SrRh2O4 (Pnma)
functional: a learned potential, at 300 K with vibrations, on a structure that the potential relaxed and DFT didn't
volume at 300 K from a machine-learned potential including vibrational effects: 11.36 Å³ per atom

hexagonal Hf4Al3 (P6/mmm)
functional: a learned potential, at 300 K with vibrations, on a structure that the potential relaxed and DFT didn't
volume at 300 K from a machine-learned potential including vibrational effects: 19.19 Å³ per atom

tetragonal HfGeO4 (hafnium germanate) (I4_1/a)
functional: a learned potential, at 300 K with vibrations, on a structure that the potential relaxed and DFT didn't
volume at 300 K from a machine-learned potential including vibrational effects: 10.28 Å³ per atom
measured: volume = 10.34 Å³/atom (diffraction)

triclinic CuNi4O5 (P-1)
functional: a learned potential, at 300 K with vibrations, on a structure that the potential relaxed and DFT didn't
volume at 300 K from a machine-learned potential including vibrational effects: 9.20 Å³ per atom

trigonal Cd3Sc2Ge3S12 (P312)
functional: a learned potential, at 300 K with vibrations, on a structure that the potential relaxed and DFT didn't
volume at 300 K from a machine-learned potential including vibrational effects: 29.65 Å³ per atom

cubic Rb6MgF8 (Fm-3m)
functional: a learned potential, at 300 K with vibrations, on a structure that the potential relaxed and DFT didn't
volume at 300 K from a machine-learned potential including vibrational effects: 21.86 Å³ per atom

Suzuki-type Na6MgCl8
functional: a learned potential, at 300 K with vibrations, on a structure that the potential relaxed and DFT didn't
volume at 300 K from a machine-learned potential including vibrational effects: 23.45 Å³ per atom

cubic Sr2AuBi (Fm-3m)
functional: a learned potential, at 300 K with vibrations, on a structure that the potential relaxed and DFT didn't
volume at 300 K from a machine-learned potential including vibrational effects: 31.15 Å³ per atom

ScBO3 (R-3c)
functional: a learned potential, at 300 K with vibrations, on a structure that the potential relaxed and DFT didn't
volume at 300 K from a machine-learned potential including vibrational effects: 10.01 Å³ per atom

ScGa3S6 (P-31c)
functional: a learned potential, at 300 K with vibrations, on a structure that the potential relaxed and DFT didn't
volume at 300 K from a machine-learned potential including vibrational effects: 28.28 Å³ per atom

Sc3TaS7 (Cccm)
functional: a learned potential, at 300 K with vibrations, on a structure that the potential relaxed and DFT didn't
volume at 300 K from a machine-learned potential including vibrational effects: 24.91 Å³ per atom

tetragonal PmPd5P (P4/mmm)
functional: a learned potential, at 300 K with vibrations, on a structure that the potential relaxed and DFT didn't
volume at 300 K from a machine-learned potential including vibrational effects: 16.41 Å³ per atom

Mg3TiNi8Ga3Ge (Pm-3m)
functional: a learned potential, at 300 K with vibrations, on a structure that the potential relaxed and DFT didn't
volume at 300 K from a machine-learned potential including vibrational effects: 12.79 Å³ per atom

cubic Cs2PbZnF6 (Fm-3m)
functional: a learned potential, at 300 K with vibrations, on a structure that the potential relaxed and DFT didn't
volume at 300 K from a machine-learned potential including vibrational effects: 18.09 Å³ per atom

cubic Ba4Re6O19 (I23)
functional: a learned potential, at 300 K with vibrations, on a structure that the potential relaxed and DFT didn't
volume at 300 K from a machine-learned potential including vibrational effects: 14.20 Å³ per atom

cubic Pb4Re6O19 (I23)
functional: a learned potential, at 300 K with vibrations, on a structure that the potential relaxed and DFT didn't
volume at 300 K from a machine-learned potential including vibrational effects: 13.50 Å³ per atom

rhombohedral Cu4Cd2Zn (R-3)
functional: a learned potential, at 300 K with vibrations, on a structure that the potential relaxed and DFT didn't
volume at 300 K from a machine-learned potential including vibrational effects: 14.72 Å³ per atom

calciotantite (CaTa4O11)
functional: a learned potential, at 300 K with vibrations, on a structure that the potential relaxed and DFT didn't
volume at 300 K from a machine-learned potential including vibrational effects: 12.83 Å³ per atom
measured: volume = 12.81 Å³/atom (diffraction)

tetragonal MnAl2Te4 (I-4)
functional: a learned potential, at 300 K with vibrations, on a structure that the potential relaxed and DFT didn't
volume at 300 K from a machine-learned potential including vibrational effects: 31.30 Å³ per atom

CeReCo (Imma)
functional: a learned potential, at 300 K with vibrations, on a structure that the potential relaxed and DFT didn't
volume at 300 K from a machine-learned potential including vibrational effects: 17.25 Å³ per atom

cubic Rb8OF6 (Fm-3m)
functional: a learned potential, at 300 K with vibrations, on a structure that the potential relaxed and DFT didn't
volume at 300 K from a machine-learned potential including vibrational effects: 24.44 Å³ per atom

triclinic Li18ZnNi3Mn4(CO3)8F18 (P-1)
functional: a learned potential, at 300 K with vibrations, on a structure that the potential relaxed and DFT didn't
volume at 300 K from a machine-learned potential including vibrational effects: 9.03 Å³ per atom

perovskite calcium ferrate(IV) (Pnma)
functional: a learned potential, at 300 K with vibrations, on a structure that the potential relaxed and DFT didn't
volume at 300 K from a machine-learned potential including vibrational effects: 10.70 Å³ per atom

orthorhombic MgAl2S4 (magnesium thioaluminate) (Cmcm)
functional: a learned potential, at 300 K with vibrations, on a structure that the potential relaxed and DFT didn't
volume at 300 K from a machine-learned potential including vibrational effects: 22.37 Å³ per atom
measured: MgAl2S4 (Pnma): volume = 19.10 Å³/atom (diffraction)

trigonal YMnAsO6 (P312)
functional: a learned potential, at 300 K with vibrations, on a structure that the potential relaxed and DFT didn't
volume at 300 K from a machine-learned potential including vibrational effects: 11.13 Å³ per atom

hexagonal ScMg3B8 (P6/mmm)
functional: a learned potential, at 300 K with vibrations, on a structure that the potential relaxed and DFT didn't
volume at 300 K from a machine-learned potential including vibrational effects: 9.73 Å³ per atom